{"compound": "rhombohedral Bi", "space_group": "No. 166", "method": "r2SCAN", "remark": "doubtful", "density of states within about 0.4 eV of the Fermi energy [states/eV per atom]": 0.139}
{"compound": "In5Co2Zr4", "space_group": "No. 10", "system": "(001)-plane biaxial strain: +3%", "method": "PBE", "density of states within about 0.4 eV of the Fermi energy [states/eV per atom]": 0.565, "E_strain [meV atom⁻¹]": 17.51, "⟨σ∥⟩ (tension positive) [GPa]": 4.213}
{"compound": "Co2Ge", "space_group": "Pnma", "method": "vdW-DF-cx", "density of states within about 0.4 eV of the Fermi energy [states/eV per atom]": 1.061, "spin polarization near the Fermi level [%]": -14.18, "largest single-site spin moment (m_max) [Bohr magnetons]": 0.475}
{"compound": "MgMn6Sn6", "space_group": "P6/mmm", "method": "r2SCAN", "density of states within about 0.4 eV of the Fermi energy [states/eV per atom]": 0.577, "spin polarization near the Fermi level [%]": -25.05, "largest single-site spin moment (m_max) [Bohr magnetons]": 3.169, "measured": "ordered moment = 2.29 μB (single crystal, for Mn, 5 K, single-crystal neutron diffraction)"}
{"compound": "MoTi3Si8", "space_group": "No. 21", "system": "(001)-plane biaxial strain: -1%", "method": "PBEsol", "density of states within about 0.4 eV of the Fermi energy [states/eV per atom]": 0.323, "E_strain [meV atom⁻¹]": 3.430, "⟨σ∥⟩ (tension positive) [GPa]": -3.835}
{"compound": "CrMoSb4", "space_group": "No. 10", "method": "PBEsol", "density of states within about 0.4 eV of the Fermi energy [states/eV per atom]": 0.804, "largest single-site spin moment (m_max) [Bohr magnetons]": 2.564}
{"compound": "Ni3Ga3P4Cl4", "space_group": "No. 44", "system": "in the unit cell of Fe3Ni3P4Cl4", "method": "PBEsol", "remark": "doubtful", "density of states within about 0.4 eV of the Fermi energy [states/eV per atom]": 0.284}
{"compound": "Ta2HfC3", "space_group": "No. 139", "method": "LDA", "density of states within about 0.4 eV of the Fermi energy [states/eV per atom]": 0.287}
{"compound": "Pd9FeMn2", "space_group": "No. 123", "system": "in the unit cell of Mn2FeNi9", "method": "WC", "density of states within about 0.4 eV of the Fermi energy [states/eV per atom]": 0.764, "spin polarization near the Fermi level [%]": 13.90, "largest single-site spin moment (m_max) [Bohr magnetons]": 3.269}
{"compound": "ordered Si2.5Ge0.5P4", "space_group": "No. 6", "method": "PBE+D3(BJ)", "density of states within about 0.4 eV of the Fermi energy [states/eV per atom]": 0.127}
{"compound": "Al8Zn4Y", "space_group": "No. 139", "method": "LDA", "density of states within about 0.4 eV of the Fermi energy [states/eV per atom]": 0.438}
{"compound": "Co8MoNbTa2", "space_group": "No. 156", "system": "uniaxial [0001] strain of -0.8%", "method": "PBE", "density of states within about 0.4 eV of the Fermi energy [states/eV per atom]": 1.467, "spin polarization near the Fermi level [%]": -11.40, "largest single-site spin moment (m_max) [Bohr magnetons]": 1.148, "E_strain [meV atom⁻¹]": 0.769, "uniaxial stress σ (positive in tension) [GPa]": -2.534}